Simulation summary

Formula & Space group & Case & Theory & Remark & Result & measured \\
\hline
K3NaCrCl6 & R-3m & at 2 GPa & DFT (r2SCAN) & - & V/N 26 Å³ per atom & - \\
D03 triiron aluminide & - & at 12 GPa & DFT (PBEsol) & - & V/N 11 Å³ per atom & - \\
CuAu-ordered Ga$_{0.5}$Al$_{0.5}$As & - & -1% biaxial strain in the (001) plane & DFT-LDA & - & V/N 22 Å³ per atom & - \\
trigonal Mg$_{3}$Zn$_{2}$CdS$_{3}$Se$_{3}$ & P31m, #157 & +1.2% uniaxial strain along [0001] & PET-OMAD-S (machine-learned potential) & - & strain energy per atom 0.638 meV per atom; σ$_{uniaxial}$ (tensile > 0) 0.764 GPa & - \\
tetragonal FePtPd$_{6}$ & P4/mmm, #123 & - & EAM (force field) & - & V/N 14 Å³ per atom & - \\
orthorhombic AlB$_{7}$N$_{8}$ & Fmm2, #42 & at 2 GPa & r2SCAN+D3(BJ) & - & unit-cell parameter a 5.163 Å; cell length b 12.37 Å; unit-cell parameter c 8.942 Å; ρ$_{calc}$ 2.498 g/cc; nearest-neighbor distance averaged over all atoms 1.468 Å; min. Al–1NN distance 1.648 Å & - \\
NaScF4 & R-3m & - & SevenNet-0 (machine-learned potential) & - & bulk modulus 61 GPa & - \\
HfO2 & P42/nmc & - & HSE06@PBE & - & calculated E$_{g}$ 6.5 eV & HfO2 (phase not stated): band gap 5.8 eV (approximate) \\
hexagonal K$_{2}$LiAs & P6$_{3}$/mmc, #194 & - & PET-MAD-S 1.6 (machine-learned potential) & - & enthalpy of formation -0.6 eV per atom & - \\
cubic ordered Sn$_{0.125}$Si$_{0.875}$ & P$\bar{4}$3m, #215 & +1% biaxial strain in the (001) plane, other dimensions held & PET-OMAD-S (machine-learned potential) & without LO-TO splitting & highest optical phonon frequency at Γ 466 cm-1 & - \\
cubic disilver selenide (Ag$_{2}$Se) & Fm$\bar{3}$m, #225 & - & DFT-LDA & - & C11 83.19 GPa; C12 85.59 GPa; C44 2.33 GPa & - \\
monoclinic Sb$_{4}$GaVSe$_{10}$ & Cm, #8 & - & DFT (PBE) & - & ρ$_{calc}$ 4.901 g/cc; nearest-neighbor distance averaged over all atoms 2.498 Å; unit-cell parameter a 7.351 Å; cell length b 18.69 Å; unit-cell parameter c 6.895 Å; interaxial angle β in the conventional cell 91.21 ° & - \\
Sb & Fm-3m & - & PBEsol+SOC & - & DOS near E$_{F}$ (about ±0.2 eV) 0.706 states/eV per atom; mean Fermi velocity ⟨v$_{F}$⟩ 13.25 10⁵ m/s & - \\
tetragonal CaSrZr$_{2}$O$_{6}$ & P4/mmm, #123 & - & DFT-LDA & - & calculated E$_{g}$ 3.2 eV & - \\
Ge2SSe3 & C2 & +2.4% biaxial strain in the (001) plane & DFT (r2SCAN) & - & electron effective mass 1.02 m0 & - \\
cubic perovskite KMgF3 & Pm-3m & +1.2% biaxial strain in the (001) plane & DFT (PBE) & - & calculated minimum direct energy gap 7.174 eV & - \\
orthorhombic BaPbZr$_{2}$O$_{6}$ & Pmm2, #25 & - & SevenNet-l3i5 (machine-learned potential) & - & V/N 15 Å³ per atom & - \\
Hf5SiN8 & F-43m & - & DFT (r2SCAN) & - & ρ$_{calc}$ 9.977 g/cc; nearest-neighbor distance averaged over all atoms 2.000 Å; unit-cell parameter a 8.825 Å; Hf-site bond distance averaged over the first neighbor shell 2.166 Å & - \\
trigonal Ti$_{2}$NbCN$_{2}$ & P$\bar{3}$m1, #164 & -1.5% biaxial strain in the (0001) plane & DFT (PBEsol) & - & strain energy per atom 7.539 meV per atom; mean in-plane normal stress in the tension-positive convention -8.043 GPa & - \\
rhombohedral AsSbSe$_{3}$ & R3m, #160 & - & PBE+D3(BJ) & - & enthalpy of formation -0.2 eV per atom & - \\
orthorhombic CdHg$_{2}$S$_{3}$ & Imm2, #44 & - & RPBE & without LO-TO splitting & highest optical phonon frequency at Γ 286 cm-1 & - \\
monoclinic PdPt$_{2}$NiSi$_{4}$ & Pm, #6 & at 4 GPa & DFT (r2SCAN) & - & DOS near E$_{F}$ (about ±0.2 eV) 0.252 states/eV per atom & - \\
aluminium nitride (AlN) & - & - & DFT (PBE) & - & unit-cell parameter a 3.129 Å; unit-cell parameter c 5.016 Å; ρ$_{calc}$ 3.201 g/cc; nearest-neighbor distance averaged over all atoms 1.902 Å & a = 3.11, c = 4.97 Å (wurtzite), density 3.26 g/cm³ (2H) \\
trigonal Au$_{4}$Ag$_{5}$Sb$_{3}$ & P3m1, #156 & - & DFT (PBEsol) & - & V/N 19 Å³ per atom & - \\
cubic elemental tantalum (Ta) & Fm$\bar{3}$m, #225 & - & DFT (PBE) & doubtful: the cell is unstable against strain in DFT & C11 108.5 GPa; C12 231.2 GPa; C44 59.13 GPa & - \\
stannite-type Cu$_{2}$HgSnSe$_{4}$ & - & - & PET-MAD-S 1.6 (machine-learned potential) & - & V/N 25 Å³ per atom & volume 24.25 Å³/atom (diffraction) \\
PbSn4S5 & I4/mmm & +2% uniaxial strain along [110] & DFT-LDA & - & strain energy per atom 4.677 meV per atom; σ$_{uniaxial}$ (tensile > 0) 3.004 GPa & - \\
AgCrSe2 & R3m & spins ferromagnetic & DFT (PBEsol) & - & magnetization M 0.8 μB per atom & AgCrSe2 (hexagonal delafossite-type, polar R3m): saturation moment per atom 0.7 μB (single crystal, in a saturating field, pulsed-field magnetization) \\
orthorhombic YHfCo$_{11}$ & Imm2, #44 & +1.12% shear strain between [001] and [010] & DFT (PBEsol) & - & nearest-neighbor distance averaged over all atoms 2.376 Å; min. Y–1NN distance 2.744 Å; longest Y–neighbour distance in the first coordination sphere 3.234 Å & - \\
trigonal BaCd$_{2}$P$_{2}$ & P$\bar{3}$m1, #164 & - & DFT (PBE) & without LO-TO splitting & highest optical phonon frequency at Γ 244 cm-1 & highest zone-centre phonon 262 cm⁻¹ (powder, Raman) \\
zinc-blende beryllium monoxide & - & - & DFT (PBEsol) & - & G$_{H}$ 153.5 GPa; VRH-averaged elastic modulus E 372.7 GPa; C11 343.0 GPa; C12 154.2 GPa; C44 212.6 GPa & BeO (P63mc): shear modulus 145 GPa (ceramic, Thermalox grade, sample density 2.84 g/cm3), Young's modulus 345 GPa (sintered ceramic) \\
rock-salt caesium bromide & Fm$\bar{3}$m, #225 & - & WC & - & G$_{H}$ 6.59 GPa; VRH-averaged elastic modulus E 17.06 GPa; energy per atom referenced to the CsCl-type structure 1.05 meV per atom; Poisson's ratio (Voigt–Reuss–Hill average) 0.295; longitudinal wave speed c$_{L}$ in a polycrystal 2.435 km/s & CsBr (CsCl type, Pm-3m): longitudinal speed of sound 2.491 km/s (single crystal, 286 K, Hill average of single-crystal constants, ultrasonic pulse); CsBr (Pm-3m): shear modulus 9 GPa (polycrystal, 260 K, Hill average computed from single-crystal elastic constants), Young's modulus 22 GPa, Poisson's ratio 0.27 (isotropic value compiled from measured elastic data) \\